Sc3UCo6Ge2 (P3m1), +2% biaxial strain in the (0001) plane by HISS => calculated band-gap energy 0.00 eV
C4H9N7 (P21/m), at 6 GPa by rev-vdW-DF2 => calculated band-gap energy 4.31 eV
Pd6Cu (C2/m) by r²SCAN => calculated band-gap energy 0.00 eV
K3AuSn4 (Pmmn), at 3 GPa by mBJ => calculated band-gap energy 0.54 eV
body-centered cubic Rh by r²SCAN => calculated band-gap energy 0.00 eV; vs lab value: Rh (Fm-3m): band gap = 0 eV (a metal, no gap)
SnNi2SeS2 (C2/m) by vdW-DF2 => calculated band-gap energy 0.00 eV
Sb3S4 (R-3m) by HSE06 => calculated band-gap energy 0.00 eV
BeZnTe2 (Cm) by PBEsol => calculated band-gap energy 1.65 eV
CuSbSeTe (R-3m) by B3LYP => calculated band-gap energy 1.26 eV
C5H10N2O7P2 (P-1), at 6 GPa by LDA => calculated band-gap energy 4.61 eV
MgSnN2 (Cm) by GW (G0W0@HSE06) => calculated band-gap energy 2.06 eV; vs lab value: MgSnN2 (alloy, Fm-3m): band gap = 2.3 eV
La5As4Sb (I4/mmm), +0.75% biaxial strain in the (001) plane by WC => calculated band-gap energy 0.00 eV